1. Ti2Pt2InSb in I-42d: DFT-HSE06 cell volume per atom 20 Å3/atom
2. Y$_{5}$HfP$_{6}$ in C2/m: DFT-PBEsol cell volume per atom 21 Å3/atom
3. HfZrMoZn in F$\bar{4}$3m: DFT-PBEsol cell volume per atom 18 Å3/atom
4. USi$_{3}$ in Pm$\bar{3}$m: r2SCAN+rVV10 cell volume per atom 16 Å3/atom; vs lab value: volume 16.36 Å³/atom (diffraction)